At the PET-OMAD-S (machine-learned potential) level, RuCu [Pm-3m, #221] shows an atomic volume of 12.4 Å³/atom.

At the GGA-PBEsol level, BaFe2P2I2 [Immm, #71] (ε_[100] = +1%, uniaxial) shows an atomic volume of 25.8 Å³/atom.

At the GGA-PBE level, K2Hg2BiSb [P-6m2, #187] shows an atomic volume of 38.4 Å³/atom.

At the PET-MAD-S 1.6 (machine-learned potential) level, Rb4GaVF12 [P-3m1] (+3% uniaxial strain along [0001]) shows an atomic volume of 16.8 Å³/atom.

According to MACE-MPA-0+D3(BJ) (machine-learned potential), ordered CuIn0.5Ga0.5S2 [I-4, #82] has an atomic volume of 19.7 Å³/atom.

At the GFN1-xTB (tight binding) level, TiPt2Se6 [P-3m1, #164] shows an atomic volume of 18.7 Å³/atom.

At the GGA-PBEsol level, Al2Hf2O7 [C2/m, #12] shows an atomic volume of 12.0 Å³/atom.

According to GGA-PBEsol, Al4NAs2Sb [Pmm2, #25] has an atomic volume of 20.1 Å³/atom.

At the GGA-PBE level, TmFe2Al [Pnma, #62] shows an atomic volume of 16.6 Å³/atom.

According to GGA-PBEsol, LaRu2FeO6 [R3, #146] has an atomic volume of 11.3 Å³/atom.

At the PET-OMat-S (machine-learned potential) level, W7Ta [P-4m2] shows an atomic volume of 16.7 Å³/atom.

According to CHGNet 0.3.0 (machine-learned potential), Mg3SeTe2 [Imm2] has an atomic volume of 31.9 Å³/atom.

According to CHGNet 0.3.0 (machine-learned potential), ordered Ba0.5Sr0.5TiO3 [Pmm2, #25] (ε_[100] = +0.75%, uniaxial) has an atomic volume of 13.0 Å³/atom.

According to CHGNet 0.3.0 (machine-learned potential), ordered Zr0.75Ti0.25Zn2 [R3m, #160] (ε_[0001] = +2.25%, uniaxial) has an atomic volume of 16.6 Å³/atom.

According to PW91, Fe [Fm-3m] (remark: doubtful) has an atomic volume of 10.3 Å³/atom. When Fe (Im-3m) is measured, the volume is 11.77 Å³/atom (300 K, diffraction).

At the GGA-PBEsol level, ordered Mg0.25Cd0.75Te [Cm, #8] shows an atomic volume of 33.7 Å³/atom.

At the PBE+D3(BJ) level, MgSn3O4 [P4mm, #99] shows an atomic volume of 17.3 Å³/atom.

According to GGA-PBE, Y3NbO7 [Cmmm, #65] has an atomic volume of 13.6 Å³/atom.

At the SevenNet-0 (machine-learned potential) level, Y2ScAlO6 [P4/mmm, #123] shows an atomic volume of 11.6 Å³/atom.

According to CHGNet 0.3.0 (machine-learned potential), Ba2SnPbO6 [Fm-3m, #225] (biaxially strained by -0.8% in the (110) plane) has an atomic volume of 15.6 Å³/atom.

At the PET-MAD-S 1.6 (machine-learned potential) level, ThTi2O6 [C2/c] (+0.5% uniaxial strain along [010]) shows an atomic volume of 12.2 Å³/atom. Measurements on unstrained ThTi2O6 (C2/c) find a volume of 12.07 Å³/atom (diffraction).

At the GGA-PBEsol level, V6CN5 [P2/m, #10] shows an atomic volume of 8.5 Å³/atom.

According to GGA-PBEsol, Fe2AsSb [Amm2] (+3% biaxial strain in the (001) plane) has an atomic volume of 15.4 Å³/atom.

At the GGA-PBE level, Hf2Ag [I4/mmm, #139] shows an atomic volume of 20.8 Å³/atom.